Calculated properties

Calculations on the rhombohedral silver antimony ditelluride(11-20) surface (d_slab = 8.7 Å) with r²SCAN yield an ionization energy of 4.39 eV.
Calculations on K6InAs3 (space group P21/m) with r2SCAN+D3(BJ)-ATM yield a computed E_g of 0.67 eV.
Calculations on CdZnSe2 (space group R3m) with DFT-LDA yield a lattice parameter a of 4.093 Å, a unit-cell parameter c of 20.11 Å, a ρ of 5.732 g cm⁻³, a mean nearest-neighbor separation of 2.459 Å and a mean bond length at the Se site for 4-fold coordination of 2.512 Å.
With HSE03, we obtain for a freestanding sheet of Bi2S3Sb2Te3 (remark: doubtful) an ionization energy of 6.34 eV.
Calculations on the iridium ditelluride(010) surface (space group C2/m, #12) (d_slab = 6.0 Å) with RPBE yield a work function Φ of 4.78 eV. In the lab, IrTe2 (P-3m1) shows a work function of 5.3 eV (single crystal, (001) face, 298 K, photoemission secondary-electron edge).
With PBE+D3(BJ), we obtain for CuPt-ordered AsGa2P (space group R3m, #160) a computed E_g of 0.91 eV. Experiment gives GaP0.5As0.5 (alloy, F-43m) a band gap of 2.05 eV.
Calculations on Y2Zn17 (space group R-3m, #166) with AM05 yield an average DOS within approximately ±0.4 eV of the Fermi level of 0.224 states/eV per atom.
With rVV10, we obtain for Cl on the S site in Al2CS (space group R3m, #160) (on 1 of 7 sublattice sites) (remark: doubtful) a M_tot per cell of 0.096 Bohr magnetons and a largest on-site spin moment of 0.002 Bohr magnetons.
With DFT-LDA, we obtain for a neutral S-on-Sn antisite defect (next to 6 S) in S3Sn2Te (space group P3m1, #156) (24-atom host supercell) an average DOS within approximately ±0.4 eV of the Fermi level of 0.297 states/eV per atom.
Calculations on a neutral Hf-on-Ti antisite in HfTi2N3 (space group P-3m1) (24-atom cell, from the pure elements) with PET-OMAD-S (machine-learned potential) yield an energy of formation of 0.16 eV.
Calculations on the hexagonal close-packed yttrium(10-10) surface (d_slab = 9.3 Å) with GGA-PBE (remark: doubtful: it includes the strain energy of another functional's geometry) yield a specific surface energy of 1.01 J/m2.
With HSE, we obtain for zinc blende indium mononitride a computed smallest valence-to-conduction band gap at the same k-point of 0.543 eV. In experiments on it, the band gap is 0.61 eV (zincblende, direct).